DFT results

Formula & Symmetry & System & measured & Theory & Remark & Result \\
\hline
TiNb$_{4}$TaC$_{6}$ & P1, No. 1 & $\mathrm{V_{C}}^{×}$ (next to 4 Nb and 2 Ti), simulation box of 36 atoms & - & DFT (LDA) & - & density of states within about 0.4 eV of the Fermi level 0.340 states/eV per atom \\
Ba2BiTaO6 & R-3 & La substituting for Ta, 1 in 4 & Ba2BiTaO6 (R-3): band gap 3.2 eV (film, 40 nm, optical absorption) & DFT-HSE06 & - & calculated widest gap near the Fermi level 2.054 eV; calculated gap between filled and empty levels 0.000 eV; largest spin moment on one atom 0.193 μB \\
Sc$_{5}$Pd$_{4}$Al & - & (101)-oriented slab, thickness ≈ 10 Å, indexed as {510} in the underlying cubic cell, Au substituted for the outermost Pd & - & DFT (LDA) & - & density of states within about 0.2 eV of the Fermi level 0.808 states/eV per atom \\
TaWN & P31m, No. 157 & - & - & DFT-PBEsol & - & lowest optical phonon at the zone centre (negative if imaginary) 107.1 cm⁻¹ \\
Rh8Co & I4/mmm & (100) surface, 8.0 Å film & - & DFT-r2SCAN & not the ground state & work function 4.3 eV \\
MnFe$_{2}$Co (11$\bar{2}$0) surface & P$\bar{6}$m2, No. 187 & 4.9 Å thick layer & - & SevenNet-l3i5 (machine-learned potential) & - & surface energy 3.4 J/m2 \\
K$_{2}$SrCr$_{2}$O$_{8}$ & R$\bar{3}$m, No. 166 & $\mathrm{Sr_{K}}^{×}$, simulation box of 26 atoms & - & DFT-PBEsol & doubtful: the cell's symmetry or starting geometry may have kept it from a lower structure & net spin moment of the cell 1 μB; largest spin moment on one atom 0.342 μB \\
SrLa$_{2}$Ag (110) surface & P4mm, No. 99 & 10.6 Å thick layer & - & DFT-PBEsol & - & surface energy 0.7 J/m2 \\
Zr$_{4}$AlN$_{2}$ & Cmcm, No. 63 & $\mathrm{O_{i}}^{×}$, simulation box of 28 atoms & - & DFT-r2SCAN & - & largest shift of a host atom 0.309 Å \\
CaCu$_{2}$Al$_{2}$ (100) surface & I4/mmm, No. 139 & 6.2 Å thick layer & - & HISS & - & calculated band gap 0.0 eV \\
Sc2CS & P63/mmc & (11-20) surface, 8.5 Å film & - & DFT-HSE06 & - & calculated band gap 0.9 eV \\
Ta$_{2}$PtAl$_{3}$ & R$\bar{3}$m, No. 166 & $\mathrm{Pt_{Ta}}^{×}$, 24-site supercell, all Δμ = 0 relative to the elemental phases & - & DFT-r2SCAN & - & defect formation energy 0.7 eV \\
Mg$_{5}$ZnO$_{6}$ & P$\bar{3}$m1, No. 164 & $\mathrm{V_{O}}^{×}$ (site 3 of 3), 48-site supercell, all Δμ = 0 relative to the elemental phases & - & r2SCAN+D4 & - & defect formation energy 6.0 eV \\
CrIr$_{7}$ & Fm$\bar{3}$m, No. 225 & $\mathrm{Au_{Ir}}$ (next to 12 Ir), 1 out of 28 & - & DFT-HSE06 & doubtful & net spin moment of the cell 8.224 μB \\
YAG (Y3Al5O12) & Ia-3d & Sc substituting for Y, 1 in 12 & - & DFT-HSE06 & - & lattice constant a 11.97 Å; mean distance from the doped site to its 8 nearest neighbours 2.303 Å; change in volume per atom -0.644 % \\
CrSCl & P3m1 & sheet, 1 layer & - & HISS & doubtful & ionization energy 8.5 eV \\
IrPt2CuAl8 & C222 & - & - & HSEsol & - & density of states within about 0.4 eV of the Fermi level 0.348 states/eV per atom \\
Nb$_{2}$Ni$_{3}$Si Laves phase (10$\bar{1}$0) surface & - & 4.2 Å thick layer & - & vdW-DF3-opt2 & doubtful: it includes the strain energy of another functional's geometry & surface energy 2.7 J/m2 \\
YRhPtSi$_{2}$ & I$\bar{4}$m2, No. 119 & $\mathrm{Si_{Rh}}^{×}$, 25-site supercell, all Δμ = 0 relative to the elemental phases & - & optPBE-vdW & doubtful: it includes the strain energy of another functional's geometry & defect formation energy 2.2 eV \\
ScIn3C2S2 & R-3m & - & - & DFT-PBEsol & - & density of states within about 0.4 eV of the Fermi level 0.258 states/eV per atom; energy of mixing from Sc2CS and In2CS in the R-3m structure 32.30 meV/atom \\
Sr$_{4}$Zn$_{4}$BiAs$_{3}$F$_{4}$ & I4mm, No. 107 & - & - & DFT-PBEsol & - & bulk modulus 55 GPa \\
SrCaGe (100) surface & P4/nmm, No. 129 & 17.1 Å thick layer & - & LAK & - & calculated smallest direct gap 0.477 eV \\
Y$_{3}$Pt$_{2}$AuZn$_{3}$ & P31m, No. 157 & $\mathrm{Ni_{Pt}}$, 1 out of 6 & - & r2SCAN+rVV10 & - & density of states within about 0.4 eV of the Fermi level 0.623 states/eV per atom \\
TaMoFe4 & - & (10-10) film, about 8 Å thick, with Ru for the outermost Fe & - & DFT-PBEsol & - & density of states within about 0.2 eV of the Fermi level 1.400 states/eV per atom; spin polarisation near the Fermi level -5.21 %; largest spin moment on one atom 1.631 μB \\
MgPdAuZn$_{5}$ & C2/m, No. 12 & - & - & DFT-PBEsol & - & energy of formation -0.3 eV/atom \\
La2Pd4Ga3Si & C222 & neutral Si-on-Ga antisite (4-fold site), 30-atom cell, from the pure elements & - & rev-vdW-DF2 & doubtful: it includes the strain energy of another functional's geometry & defect formation energy -0.1 eV \\
Sr$_{3}$AsBi (100) surface & Pmmn, No. 59 & 4.8 Å thick layer & - & DFT-HSE06 & - & mean distance to the nearest neighbour 3.121 Å; distance between the film's outermost nuclei 3.805 Å; shortest distance between two atoms 3.002 Å \\
AuCoF$_{6}$ & P$\bar{1}$, No. 2 & 2D form, 3 layers thick & - & r2SCAN+rVV10 & - & electron affinity 7.4 eV \\
CaTi2O4-type MgCr$_{2}$O$_{4}$ & - & - & MgCr2O4 (Fd-3m): band gap 3.1 eV (nanostructure); MgCr2O4 (I41/amd): ordered moment 1.94 μB (for Cr, neutron diffraction) & HSE12s & not the ground state & calculated widest gap near the Fermi level 4.156 eV; calculated gap between filled and empty levels 4.156 eV; largest spin moment on one atom 2.890 μB \\
BaOsF$_{6}$ & R$\bar{3}$m, No. 166 & $\mathrm{Ca_{Ba}}$, 1 out of 4 & - & PET-OMat-S (machine-learned potential) & - & substitution energy 1.2 eV \\
ZrVSnSe6 & Cm & sheet, 2 layers & - & r2SCAN+D3(BJ) & doubtful & work function 5.9 eV \\
GaAlNAs & P2221 & (110) surface, 3.6 Å film & - & TM & - & calculated band gap 2.3 eV \\